hexagonal gadolinia in P-3m1; PET-OMat-S (machine-learned potential) (remark: without LO-TO splitting); ω_max(Γ) 459 1/cm [lab value: Gd2O3 (Ia-3): highest zone-centre phonon = 569 cm⁻¹ (powder, Raman)]
platinum silicide in P213; DFT (LDA); DOS within ~0.2 eV of EF 0.241 states/eV per atom
Nb3MoS8 in Cm, under biaxial strain of +2.4% in the (100) plane, other dimensions fixed; PBE+D3(BJ); average nearest-neighbor distance ⟨dNN⟩ 2.452 angstrom; minimum distance from Nb to its nearest neighbors 2.429 angstrom; maximum distance from Nb to its first-shell neighbors 2.505 angstrom
MgNi11O16 in C222; DFT-r2SCAN; largest atomic spin magnetic moment 1.620 μ_B
LaMnGa2 in P4/mmm, -1.2% biaxial strain parallel to (001); DFT-r2SCAN; DOS within ~0.2 eV of EF 0.450 states/eV per atom; average Fermi velocity 4.502 10⁵ m/s; spin polarisation of the electronic states near the Fermi level -23.64 %; largest atomic spin magnetic moment 3.710 μ_B
CaMnSSe in Cm, uniaxial [100] strain of -1.6%; DFT-PBEsol; net magnetic moment μ 0.00 μB/atom
CaPbHfTiO6 in Pm, at 12 gigapascals; DFT-r2SCAN (remark: doubtful: the cells may differ in a second way, such as a distortion that only some of them made, so their differences needn't come from the stated change); maximum distance from O to its first-shell neighbors 2.167 angstrom; ΔV/V -7.949 %
lead metasilicate in R32; GW (G0W0@PBEsol); theoretical lowest direct bandgap 1.299 eV